Sr2SnSe3F2 (Pnma) / DFT (r2SCAN) / volume 23.0 Å³ per atom [experiment: volume = 22.67 Å³/atom (diffraction)]
O₅OsSrZn (P1̄, no. 2) / DFT (r2SCAN) / volume 13.1 Å³ per atom
Cr₂F₁₂Mg (P1̄, no. 2) / r2SCAN+U+rVV10 / volume 11.8 Å³ per atom
6H-BaCrO3 (P63/mmc) / r2SCAN+U / volume 12.6 Å³ per atom
PdAuF6 (P21/c) / r2SCAN+rVV10 / volume 13.6 Å³ per atom
V5S4 (I4/m) / DFT (r2SCAN) / volume 14.8 Å³ per atom [experiment: volume = 14.47 Å³/atom (diffraction)]
Sr6Mg7H26 (C2/m) / DFT (r2SCAN) / volume 11.8 Å³ per atom
Ca₂Ga₂H₂O₈Si (I4̄2m, no. 121) / DFT (r2SCAN) / volume 11.9 Å³ per atom [experiment: Ca2Ga2H2O8Si (I-4): volume = 11.89 Å³/atom (diffraction)]